Simulation summary

We ran MACE-MPA-0 (machine-learned potential) on Ga4InN5 in I-4 and found that its K0 is 147 GPa.
When Li3SbTe4 in P-43m is calculated with PBE, the K0 is 6 GPa.
When Al3IrRu4Ti2 in P4mm is calculated with SevenNet-0 (machine-learned potential), the K0 is 208 GPa.
We ran PBE on zinc-blende InP and found that its K0 is 59 GPa. As measured, InP (F-43m) has a bulk modulus of 71 GPa (cubic).
When Fe2CuSe4 in Fd-3m is calculated with SevenNet-l3i5 (machine-learned potential), the K0 is 85 GPa.
When WTiO5 in Pmn2_1 is calculated with MACE-MPA-0 (machine-learned potential), the K0 is 146 GPa.
We ran PET-OMAD-S (machine-learned potential) on Mg4SnSeTe4 in R3m and found that its K0 is 50 GPa.
We ran MS2 on B1 NbC and found that its K0 is 319 GPa. Experiment gives NbC (Fm-3m) a bulk modulus of 311 GPa (NaCl type).
We ran PET-OMat-S (machine-learned potential) on AlCoRhTi in Pmmm and found that its K0 is 173 GPa.
When MoHfN2 in P4/mmm (on the lattice of TiMoN2) is calculated with r²SCAN, the K0 is 466 GPa.
We ran PBEsol on ZrGeO4 in Cmmm and found that its K0 is 218 GPa. Experimentally, ZrGeO4 (I41/a) has a bulk modulus of 238 GPa.
We ran MACE-MPA-0 (machine-learned potential) on LaO in Fm-3m and found that its K0 is 163 GPa.
We ran revPBE on W in Im-3m and found that its K0 is 299 GPa. Experiment gives it a bulk modulus of 311 GPa (293 K).
When MgTe in F-43m is calculated with PBE+SOC, the K0 is 35 GPa.
We ran PET-OMat-S+D3(BJ) (machine-learned potential) on BiSb3Te6 in C2/m and found that its K0 is 30 GPa. As measured, BiSb3Te6 (alloy, R-3m) has a bulk modulus of 39 GPa (ultrasonic pulse-echo).
We ran PET-MAD-S 1.6 (machine-learned potential) on SnGaAg2 in P-6m2 and found that its K0 is 66 GPa.
When MoWGe2Si2 in Cm is calculated with PET-OMat-S (machine-learned potential), the K0 is 182 GPa.
We ran PET-MAD-S 1.6 (machine-learned potential) on CsNaF2 in P4/mmm and found that its K0 is 32 GPa.
We ran PBE+D3(BJ) on H4MgZnO4 in C2/m and found that its K0 is 59 GPa.
We ran PBEsol on YSc2GaN4 in I4/mmm and found that its K0 is 195 GPa.
When Mn3Co4 in R-3m is calculated with MEAM (force field), the K0 is 176 GPa.
When SnPd2Li in Fm-3m is calculated with MACE-MPA-0 (machine-learned potential), the K0 is 94 GPa.
When Al2PAs in Pm is calculated with GFN1-xTB (tight binding), the K0 is 69 GPa.
When In4P2AsSb in Pm is calculated with PBE, the K0 is 49 GPa.
When GeSi7 in I-42m is calculated with PET-MAD-S 1.6 (machine-learned potential), the K0 is 85 GPa.
We ran SevenNet-0+D3(BJ) (machine-learned potential) on Al2ZnS2Se2 in Cmm2 and found that its K0 is 50 GPa.
We ran PBE on Pb2W in P6_422 and found that its K0 is 92 GPa.
We ran r²SCAN on In2NP in P-4m2 and found that its K0 is 95 GPa.
When HfWV2Si4 in Pm is calculated with PET-OMat-S (machine-learned potential), the K0 is 177 GPa.
We ran MACE-MPA-0 (machine-learned potential) on NbZrGe2 in Immm and found that its K0 is 149 GPa.
When TiZrZn2O6 in R3 is calculated with SevenNet-0 (machine-learned potential), the K0 is 92 GPa.
We ran PBEsol on fcc Ni (remark: doubtful) and found that its K0 is 230 GPa. In the lab, it shows a bulk modulus of 190.3 GPa (mean of published measurements).